DFT results

According to PET-OMat-S (machine-learned potential), MnFe₂PtNi₁₂ (space group R3̄m) (remark: without LO-TO splitting) has a highest Γ-point phonon frequency of 293 cm^-1.

According to DFT-r2SCAN, Ti₄CN₃ (space group Cmmm) has a density of electronic states g(E) within roughly 0.2 eV on either side of the Fermi level of 0.357 states/eV per atom.

At the DFT-r2SCAN level, Sr2ZrPbO6 (space group Fm-3m) shows a V/N of 14.7 Å³ per atom.

At the MACE-MPA-0+D3(BJ) (machine-learned potential) level, Pb2ZrTiO6 (space group Cm) shows a Hill-averaged shear modulus GH of 33.39 GPa, a Young's modulus (Voigt–Reuss–Hill average) of 91.00 GPa, an isotropic Poisson ratio (VRH) of 0.363, a polycrystalline longitudinal elastic wave velocity vl of 4.485 km s⁻¹, a transverse wave speed cT in a polycrystalline solid of 2.081 km s⁻¹ and a ΘD (elastic) of 289.6 K. As measured, PbZr0.5Ti0.5O3 (alloy) has a shear modulus of 30 GPa (ceramic, sample possibly porous).

At the DFT (LDA) level, delta-TiH₂ (space group Fm3̄m) (remark: without LO-TO splitting) shows a highest Γ-point phonon frequency of 1344 cm^-1.

At the WC level, wurtzite SiGe (space group P63mc) (+2.4% uniaxial strain along [11-20], other dimensions held) (remark: doubtful: the gap is so narrow that the bands may be crossed or inverted) shows a calculated direct gap Eg,dir of 0.110 eV.

According to GFN1-xTB (tight binding), PbSi5C6 (space group P3m1) (remark: without LO-TO splitting) has a highest Γ-point phonon frequency of 871 cm^-1.

At the DFT-PBEsol level, zinc-blende HgSe (2 GPa) shows a lattice parameter a of 6.059 angstrom, a calculated density of 8.348 g/cm^3, an average distance from each atom to its closest neighbor of 2.624 angstrom, a smallest first-neighbour distance of mercury of 2.624 angstrom, a maximum distance from Hg to its first-shell neighbors of 2.624 angstrom and a relative volume variation of -3.471 %. Experiment gives HgSe (F-43m) at ambient pressure a = 6.08 Å. Experiment gives HgSe (tiemannite, F-43m) at ambient pressure a density of 8.266 g/cm³.

According to SevenNet-l3i5+D3(BJ) (machine-learned potential), LiAsO₃ (space group R3m) (remark: doubtful: it relaxed to a cell whose proportions differ from the given one's by over 8%) has a V/N of 9.8 Å³ per atom. In the lab, LiAsO3 (R-3) shows a volume of 9.48 Å³/atom (diffraction).

According to PBE+D3(BJ), Bi6TeSe5 (space group P3m1) (-1.5% biaxial strain in the (0001) plane, other dimensions held) has an average distance from each atom to its closest neighbor of 2.936 angstrom, a smallest first-neighbour distance of bismuth of 2.859 angstrom and a maximum distance from Bi to its first-shell neighbors of 3.356 angstrom.

At the WC level, Fe₂PtMn₉ (space group P4/mmm) (using the Fe₂PtNi₉ cell parameters) (remark: doubtful) shows a density of electronic states g(E) within roughly 0.4 eV on either side of the Fermi level of 1.456 states/eV per atom.

At the DFT-r2SCAN level, LuVIn (space group Fmm2) shows a density of electronic states g(E) within roughly 0.4 eV on either side of the Fermi level of 0.501 states/eV per atom and a largest local spin magnetic moment μ_spin of 2.601 μ_B.

According to DFT-PBE, ScAl3O6 (space group Cm) has a calculated density of 3.711 g/cm^3, an average distance from each atom to its closest neighbor of 1.877 angstrom, a lattice parameter a of 10.93 angstrom, a unit-cell edge length b of 2.960 angstrom, a lattice parameter c of 6.385 angstrom and a β angle of the conventional unit cell of 105.9 deg.

According to GFN1-xTB (tight binding), ordered Si₀.₅Sn₀.₅ (space group P3m1) has a V/N of 27.3 Å³ per atom.

At the rVV10 level, rock-salt InP shows a calculated VBM–CBM gap of 0.00 eV. Measurements on InP (F-43m) find a band gap of 1.41 eV (direct).

According to DFT-PBE, LiFeO₂ (space group R3̄m) has a density of electronic states g(E) within roughly 0.2 eV on either side of the Fermi level of 0.653 states/eV per atom, an average vF of 0.533 10⁵ m/s, an electron spin polarization in an energy window around EF of -100 % and a largest local spin magnetic moment μ_spin of 0.948 μ_B. As measured, LiFeO2 (tetragonal, I41/amd) has an ordered moment of 4.5 μB (for Fe, 77 K).

At the DFT-PBEsol level, RuNi₂Cu₂ (space group C2/m) ((100) in-plane biaxial strain of +1.5%) shows a density of electronic states g(E) within roughly 0.2 eV on either side of the Fermi level of 1.142 states/eV per atom, an electron spin polarization in an energy window around EF of -19.40 %, a largest local spin magnetic moment μ_spin of 0.933 μ_B, an E_strain of 3.601 meV/atom and an avg. in-plane stress (+ = tension) of 3.330 GPa.

According to DFT-PBEsol, CaTiFe₄ (space group F4̄3m) (remark: doubtful) has a calculated density of 6.301 g/cm^3, an average distance from each atom to its closest neighbor of 2.572 angstrom, a lattice parameter a of 6.898 angstrom and a mean distance d_avg of the 16 nearest atoms from the Ti site of 2.891 angstrom.

At the PET-OMat-S (machine-learned potential) level, GeSi7 (space group R3m) (-1.6% biaxial strain in the (0001) plane) shows an E_strain of 6.770 meV/atom and an avg. in-plane stress (+ = tension) of -3.357 GPa.

At the SCAN level, CoFe (space group Pm3̄m) shows a density of electronic states g(E) within roughly 0.2 eV on either side of the Fermi level of 0.389 states/eV per atom, an electron spin polarization in an energy window around EF of -26.64 % and a largest local spin magnetic moment μ_spin of 3.008 μ_B. Measurements on it find an ordered moment of 2.9 μB (for Fe, ordered alloy, neutron diffraction and magnetometer).

According to DFT-PBE, NaPSeTe (space group R3m) has an average electron effective mass of 0.14 mₑ.

According to DFT-PBE, ordered In₀.₅Al₁.₅O₃ (space group Cm) (remark: doubtful) has a mh* (harmonic average over directions) of 4.913 mₑ.

At the PET-MAD-S 1.6 (machine-learned potential) level, Ti₂HfCN₂ (space group Imm2) (uniaxial [100] strain of +0.5%) shows a V/N of 10.6 Å³ per atom.

According to DFT-PBE, Pb₂CdAs₂ (space group Cmc2₁) (sheared by +4.5% between the [100] and [001] axes) has an average distance from each atom to its closest neighbor of 2.844 angstrom, a smallest first-neighbour distance of lead of 2.980 angstrom and a maximum distance from Pb to its first-shell neighbors of 3.248 angstrom.